| crystal | space group | theory | theoretical band gap Eg [eV] | observed |
|---|---|---|---|---|
| F₈H₂Na₂Rh | C2/m | HSE06 | 2.49 | - |
| Cs₂F₅Ga | P4/mmm | HSE06 | 7.69 | - |
| EuMgSi2O6 | C2/c | HSE06 | 2.89 | - |
| Cd(BF4)F | C2/c | r²SCAN | 5.27 | - |
| GeCPH₆Cl₃ | P1 | HSE06 | 4.00 | - |
| Ba₂O₆PuSc | P-1 | HSE06 | 2.94 | - |
| MgVP2O7 | P-1 | r2SCAN+U | 3.31 | - |
| F₆KPuRb | P-31c | HSE06 | 4.00 | - |
| F₄H₃Li | R-3c | HSE06 | 10.34 | - |
| K3NaZr2O6 | C2/m | HSE06 | 5.89 | - |
| C₁₈H₁₀O₄ | P-1 | HSE06 | 1.97 | - |
| MoO₆ScZr | P4₂nm | HSE06 | 2.07 | - |
| Cd₂MnNbO₆ | C2/m | HSE06 | 2.68 | - |
| AlLiO₈Se₂ | C2/m | HSE06 | 5.21 | - |
| GaLa₂Pd₂ | Immm | r²SCAN | 0.00 | - |
| B₂EuO₆Ra₂ | C2/m | HSE06 | 1.71 | - |
| C₂Cs₂O₄ | P2₁/c | HSE06 | 5.91 | - |
| WSb2O6 | P-1 | HSE06 | 2.46 | WSb2O6 (P-1): band gap = 2.38 eV (nanostructure, UV-vis absorption edge of a suspension) |
| NiO₆PuRa₂ | Fm-3m | HSE06 | 2.39 | - |
| CeFe₂H₆Hf | R-3m | r²SCAN | 0.18 | - |
| CrO₁₄P₄V | P1 | HSE06 | 1.55 | - |
| C₂₀H₁₄N₂O | P-1 | r2SCAN+rVV10 | 2.45 | - |
| Fe₅Zr | P6/mmm | r²SCAN | 0.00 | - |
| F₄H₂Sn | Cc | HSE06 | 5.71 | - |